Simulation summary

formula  space group  system  measured  method  remark  V/N [Å^3/atom]
Zr3AlN  Cmcm  -1.5% uniaxial strain along [001]  -  r2SCAN+D3(BJ)  -  17.1
TiPtSi2  Pmmm  -  -  r2SCAN  -  14.1
GeCl2F3I  Cmce  -  -  LDA  doubtful: it relaxed to a cell whose proportions differ from the given one's by over 8%  19.9
Ta2NbW5  Cmmm  -  -  r2SCAN+SOC  -  16.5
Y5ScPt3Pd3  Imm2  -  -  r2SCAN  -  20.7
SrMoS4  I41/amd  +4.5% biaxial strain in the (001) plane  -  PBEsol  -  30.2
ZrPd2Sb  P63/mmc  -  -  HSE12  -  18.4
monoclinic CBr4  C2/c  at 2 GPa  CBr4 (C2/c) at ambient pressure: volume = 31.88 Å³/atom (diffraction)  HSE06+D3(BJ)  -  25.3